First-principles data

[r2SCAN] YAlO₃ (space group P6₃/mmc), at the lattice parameters of InAlO₃ (remark: doubtful): me* = 0.44 mₑ
[r2SCAN] ordered Ge₀.₅Si₀.₅O₂ (space group Fmmm), at 4 GPa: me* = 0.56 mₑ
[PBEsol] NbIrCo₂ (space group P4/mmm): mean atomic volume = 13 A^3/atom
[MACE-MPA-0 (machine-learned potential)] A15 Nb₃Ge: mean atomic volume = 17 A^3/atom [experiment: volume = 17.25 Å³/atom (diffraction)]
[r2SCAN] CuAl2-type AgIn₂ (remark: doubtful: it includes the strain energy of another functional's geometry): formation energy per atom = 0.0 eV per atom
[HSE06] Pb3Se2Te (space group C2/c): calculated VBM–CBM gap = 1.0 eV
[SevenNet-0 (machine-learned potential)] MnCl₂ (space group P-3m1) (remark: not the ground state; doubtful: it includes the strain energy of another functional's geometry): relative total energy (R-3m phase taken as zero) = -0.55 meV/atom
[r2SCAN+rVV10] ZnSnO₂ (space group P4/nmm): calculated VBM–CBM gap = 0.2 eV
[LDA] ScBiMn2O6 (space group R3), +1.2% uniaxial strain along [0001]: maximum local spin moment = 4.235 Bohr magnetons
[r2SCAN+rVV10] BAs (space group P6₃/mmc), (0001) in-plane biaxial strain of +1%: lattice parameter a = 3.401 Å, unit cell dimension c = 7.516 Å, calculated density = 3.780 g/cm3, mean nearest-neighbour (NN) spacing = 1.964 Å, d_min(B–first shell) = 1.964 Å, longest B–neighbour distance in the first coordination sphere = 1.964 Å [experiment: unstrained BAs (zincblende, F-43m): density = 5.22 g/cm³ (300 K)]
[MACE-MPA-0 (machine-learned potential)] MnCo (space group P-6m2): lowest zone-center optical phonon frequency (negative if imaginary) = 151.0 cm-1
[PBEsol] Na3SbS3 (space group R3c), at 6 GPa: calculated smallest direct gap = 2.479 eV
[PET-MAD-S 1.6 (machine-learned potential)] TiHfCN (space group P4/mmm) (remark: without LO-TO splitting): highest Γ-point phonon frequency = 633 cm-1
[PBE+U] PbFe₃Mn₄O₁₂ (space group R-3): formation energy per atom = -1.7 eV per atom
[PBEsol] ordered Mg₀.₂₅Zn₀.₇₅O (space group Amm2), +2% [100] uniaxial strain, lateral dimensions fixed: mean nearest-neighbour (NN) spacing = 1.961 Å, d_min(Zn–first shell) = 1.956 Å, longest Zn–neighbour distance in the first coordination sphere = 2.034 Å
[r2SCAN+rVV10] WMoS₂Se₂ (space group Cm): calculated VBM–CBM gap = 1.0 eV [experiment: WMoS2Se2 (alloy, P63/mmc): optical gap = 1.74 eV (nanostructure, UV-Vis absorbance)]
[PBE] MnP (space group P6₃/mmc): mean atomic volume = 13 A^3/atom [experiment: MnP (Pnma): volume = 12.34 Å³/atom (diffraction)]
[PBE] WMo₃Ni₂Pt₂ (space group Pmm2): mean atomic volume = 14 A^3/atom
[PBE0] ordered Sn₀.₅Si₀.₅O₂ (space group C2): calculated smallest direct gap = 5.438 eV
[PBE] TiMn5Sn2 (space group Amm2) (remark: doubtful): D(E) averaged from about 0.2 eV below to about 0.2 eV above EF = 0.765 states/eV per atom, spin polarisation in the vicinity of the Fermi level = -13.35 %, maximum local spin moment = 2.257 Bohr magnetons
[MACE-MPA-0+D3(BJ) (machine-learned potential)] ordered Ge₂.₅Si₀.₅N₄ (space group I-4), (001) in-plane biaxial strain of +1.5%: strain-induced change in total energy = 4.166 meV/atom, mean in-plane stress σ∥ (positive = tensile) = 4.009 GPa
[AM05] Li₄Tl₂CSe (space group R-3m): mean atomic volume = 19 A^3/atom
[r2SCAN] alpha-CaF₂, (111) biaxial strain, ε∥ = +1%, ε⊥ = 0: hole effective mass (harmonic mean over directions) = 2.022 mₑ, strain-induced change in total energy = 1.636 meV/atom, mean in-plane stress σ∥ (positive = tensile) = 1.918 GPa
[PET-OMat-S (machine-learned potential)] ordered Si₀.₅Ge₀.₅ (space group P3m1), +1.5% [0001] uniaxial strain, lateral dimensions fixed (remark: without LO-TO splitting): highest Γ-point phonon frequency = 462 cm-1 [experiment: Si0.5Ge0.5 (diamond-type random alloy, Fd-3m): highest zone-centre phonon = 490 cm⁻¹ (film, 300 K, Raman scattering)]
[PET-OMat-S (machine-learned potential)] CsSnF₃ (space group Pm-3m): aggregate compressional wave velocity VP = 3.718 km s⁻¹, polycrystalline transverse sound velocity = 1.917 km s⁻¹, ΘD (elastic) = 227.5 K
[MACE-MPA-0 (machine-learned potential)] Pt2GaAl2 (space group P3m1) (remark: without LO-TO splitting): highest Γ-point phonon frequency = 309 cm-1
[PBE] BaSrCuO₃ (space group Imm2): mean atomic volume = 16 A^3/atom
[PBE+D3(BJ)] ordered GeS₁.₅Se₀.₅ (space group P3m1): lowest zone-center optical phonon frequency (negative if imaginary) = 31.95 cm-1
[PBE+D3(BJ)] PbI₂, free-standing 2D crystal, in-plane strain: -1%, biaxial: ionization energy = 6.3 eV
[PBE] layered Cs₃Sb₂I₉, (0001) in-plane biaxial strain of +1.6% (remark: without LO-TO splitting): highest Γ-point phonon frequency = 156 cm-1 [experiment: unstrained Cs3Sb2I9 (layered polymorph, P-3m1): highest zone-centre phonon = 166.3 cm⁻¹ (powder, 300 K, Raman spectroscopy)]
[rev-vdW-DF2] Ta2Si (space group Fm-3m): bulk modulus K = 171 GPa
[PBE] CoCu (space group P-6m2), (10-10) in-plane biaxial strain of -0.8%: mean atomic volume = 11 A^3/atom